With SevenNet-0 (machine-learned potential), we obtain for PbSiCSn (space group Cm) a ΔH$_f$ of 0.5 eV per atom.
Calculations on Ge$_4$SnSiN$_8$ (space group R3m) with DFT (LDA) yield a ΔH$_f$ of -0.4 eV per atom.
Calculations on a neutral S vacancy in PdSeS (space group P212121) (24-atom cell) with DFT-PBE yield a calculated energy separation between the highest filled and lowest empty states of 0.000 eV.
With HSEsol, we obtain for NaCrSe$_2$(11$\bar{2}$0) (space group R$\bar{3}$m) (7.6 Å thin film) a magnetic moment of 0.8 μ_B/atom.
Calculations on the (110) surface of HfTi2N3 (space group I4/mmm) (4.3 Å film) with DFT-PBEsol yield a DOS near E$_F$ (about ±0.2 eV) of 0.476 states/eV per atom.
With DFT-r2SCAN, we obtain for Ba$_2$SrCaZr$_4$O$_{12}$ (space group I4/mmm) a ΔH$_f$ of -3.6 eV per atom.
With DFT (LDA), we obtain for tantalum diarsenide (space group C2/m) a calculated energy separation between the highest filled and lowest empty states of 0.000 eV.
Calculations on MgZnSe$_2$ (space group P6$_3$mc) with MACE-MPA-0 (machine-learned potential) yield a ΔH$_f$ of -1.0 eV per atom.
Experimentally, SnO (P4/nmm) has an optical gap of 4.2 eV (nanostructure, 1 layer, electron energy-loss onset). Calculations on a sheet of alpha-SnO (space group P4/nmm) (3 layers) with DFT (LDA) yield a calculated energy band gap of 0.5 eV.
Calculations on LiBC$_5$(010) (space group Amm2) (3.8 Å thin film) with DFT-PBE yield a surface energy per unit area of 3.5 J m⁻².
With WC, we obtain for Cl replacing S in a sheet of HfSnS$_2$Se$_2$ (25% Cl-doped) a DOS near E$_F$ (about ±0.4 eV) of 0.184 states/eV per atom.
Calculations on Na$_2$PtC$_2$(11$\bar{2}$0) (space group P$\bar{3}$m1) (9.1 Å thin film) with HSE06@PBE yield a calculated energy band gap of 0.9 eV.